First-principles data

Within r2SCAN+rVV10, the (100) surface of MgO (Fm-3m) is found to have an ionization potential of 5.46 eV. When it is measured, the ionisation energy is 6.7 eV (rock-salt, (100) face).
Within DFT-HSE06, Er2HfS5 (Pnma) (remark: 4f levels left out) is found to have a calculated band gap of 2.08 eV.
Within RPBE, layered perovskite Sr₂IrO₄ (compare: mixture) is found to have a V_RPBE of 14.61 Å³/atom, a ΔEf (RPBE) of -1.780 eV atom⁻¹ and a maximum atomic moment m_max at the RPBE level of 0.00 μ_B. As measured, it has a volume of 13.89 Å³/atom (diffraction).
Zn₈Ta₁₅WN₃₂ (Cm) was studied in DFT-r2SCAN, where its mass density equals 9.66 g/cm^3, its ΔE vs. competing phases equals 41 meV per atom, its cohesive energy equals 6.18 eV atom⁻¹ and its density of states at the Fermi level equals 0.07 per eV per atom.
As2Te2S (P21/c) was studied in r2SCANh, where its average volume per atom equals 30.6 Å³/atom.
β-Ga₂Se₃ was studied in DFT-r2SCAN, where its ε∞ (r2SCAN) equals 7.08. Experimentally, Ga2Se3 (phase not stated) has an electronic permittivity of 8.9.
Within DFT-r2SCAN, the (021) surface of InAlTe3 (Cc) is found to have a γ_surf of 0.38 J/m^2.
Within DFT-r2SCAN, a V₃₂N₃(101̄) slab (P2/m) is found to have a γ_surf of 2.83 J/m^2.